Computed values

We ran optB88-vdW on Rh2Cu3 (space group R-3m) and found that its mean atomic volume is 14 Å³ per atom.

When cubic Laves phase LaNi2 is calculated with BLYP, the mean atomic volume is 18 Å³ per atom. Experiment gives it a volume of 16.56 Å³/atom (diffraction).

When BeCdGe2P4 (space group I-4) is calculated with r²SCAN, the mean atomic volume is 20 Å³ per atom.

When TiZnNi6 (space group Cmmm) is calculated with HISS, the mean atomic volume is 11 Å³ per atom.

When CuIr2Zn (space group P4mm) (under uniaxial strain of +0.75% in the [100] direction) is calculated with r²SCAN, the mean atomic volume is 13 Å³ per atom.

When palmierite-type Ba3Nb2O8 (under biaxial strain of -0.8% in the (0001) plane) is calculated with r²SCAN, the mean atomic volume is 17 Å³ per atom. Experimentally, unstrained Ba3Nb2O8 (R-3m) has a volume of 17.29 Å³/atom (diffraction).

When AlGa2PSb2 (space group P3m1) (under uniaxial strain of -1.5% in the [1-100] direction) is calculated with r²SCAN, the mean atomic volume is 26 Å³ per atom.

We ran GGA-PBEsol on BeCd4S5 (space group I-4) and found that its mean atomic volume is 22 Å³ per atom.